We ran PET-OMat-S (machine-learned potential) on SnSiC (Imm2) (remark: without LO-TO splitting) and found that its top optical phonon is 578 cm-1.
When Cu₂MgSiO₄ (C2/m) is calculated with HSE06 hybrid DFT, the computed smallest direct gap is 3.153 eV.
When VWS₂Te₂ (P3m1) is calculated with HSE06 hybrid DFT (remark: doubtful: it includes the strain energy of another functional's geometry), the energy of formation is -0.57 eV/atom.
When GaS (gallium(II) sulfide) (R3̄m) (-2% uniaxial strain along [11-20]) is calculated with revPBE0, the computed band gap is 3.15 eV. When GaS (3-layer polytype, R-3m) is measured, the band gap is 2.55 eV (film, room-temperature photoluminescence).
When NiMgGa (Amm2) is calculated with r2SCAN meta-GGA, the lowest optical phonon at the zone centre (negative if imaginary) is 80.91 cm⁻¹.
When Ti₂Al (Cmcm) is calculated with optB86b-vdW, the density of states within about 0.2 eV of the Fermi level is 1.007 states/eV per atom.
When ordered In₀.₂₅Al₀.₇₅N (Amm2) (-0.8% uniaxial strain along [100]) is calculated with HSE06 hybrid DFT, the computed band gap is 3.15 eV.
When CsRb₂Au₃Br₆ (C2/m) is calculated with MS-B86bl, the computed band gap is 3.71 eV.
We ran r2SCAN meta-GGA on WMoSi (Pmmn) and found that its electron-phonon coupling constant λ is 0.411 and its electrons' mean free path at 300 K is 8.085 nm.
We ran PET-OMat-S (machine-learned potential) on MoAs (molybdenum monoarsenide) (Cmcm) and found that its volume is 16.7 Å³/atom.
We ran AK13 on Sr2As2O2TeSe2 (C2/m) (remark: doubtful) and found that its mean electron mass is 0.61 m_e.
When Mg2BeHg3Te6 (P3m1) is calculated with DFT (PBEsol), the bulk modulus is 41 GPa.
We ran r2SCAN meta-GGA on Ca₃S₂BrCl (Cm) and found that its static permittivity is 7.6.
We ran DFT (PBEsol) on Cs2PbZn2S4 (C2/m) and found that its lowest optical phonon at the zone centre (negative if imaginary) is 44.35 cm⁻¹, its mean electronic relative permittivity is 5.832 and its long-wavelength refractive index (mean over directions) is 2.415.
We ran DFT (PBEsol) on HfVTi₂N₄ (Cmmm) and found that its density of states within about 0.2 eV of the Fermi level is 0.453 states/eV per atom, its shear modulus (Hill average) is 191.2 GPa, its Young's modulus (Hill average) is 472.3 GPa, its Poisson's ratio (Hill average) is 0.235, its longitudinal speed of sound in a polycrystal is 8.200 km/s and its transverse speed of sound in a polycrystal is 4.826 km/s.
When Ni₂Ga₂Sn (P3̄m1) is calculated with DFT (PBEsol), the density of states within about 0.2 eV of the Fermi level is 0.256 states/eV per atom.